Computed values

Q: What does HSE06 hybrid DFT give for Li2HgSiSe2Te2 [Fmm2] (+2.4% shear strain between [010] and [100])?
A: The computed Eg^dir is 1.359 eV, the strain-induced change in total energy is 0.466 meV atom⁻¹ and the shear stress component is 0.229 GPa.

Task: estimate the TM result for CrSe [P63/mmc].
Answer: average volume per atom 17.9 Å³ per atom
In experiments on it, the volume is 17.69 Å³/atom (diffraction).

Task: estimate the GGA-PBEsol result for Mg3BeS4 [R-3m].
Answer: elastic stiffness coefficient c33 174.6 GPa, elastic stiffness coefficient c44 54.01 GPa, νH 0.288, polycrystalline longitudinal elastic wave velocity vl 7.210 km s⁻¹, transverse acoustic velocity vT in polycrystalline form 3.935 km s⁻¹ and Debye temperature from elastic constants 518.3 K

Q: What does GGA-PBEsol give for BaSrH3Cl [C2/m] (remark: without LO-TO splitting)?
A: The top zone-centre optical mode is 1016 cm^-1.

Q: What does r2SCAN meta-GGA give for orthorhombic BaSr2CaO4 [Cmmm] (-1.6% equibiaxial strain in (001))?
A: The strain-induced change in total energy is 5.087 meV atom⁻¹ and the mean in-plane stress (negative in compression) is -3.010 GPa.

Task: estimate the r2SCAN+D3(BJ)-ATM result for monoclinic Al4N3P [Cm].
Answer: effective mass of electrons 0.29 mₑ

Q: What does HSE06 hybrid DFT give for tetragonal HfTiPd [P4/nmm] (at the lattice parameters of HfTiCu)?
A: The lowest zone-center optical phonon frequency (negative if imaginary) is 74.35 cm^-1.

Task: estimate the GGA-PBEsol result for orthorhombic Ti2VSi3 [Amm2] (external pressure of 4 GPa).
Answer: lowest zone-center optical phonon frequency (negative if imaginary) 157.0 cm^-1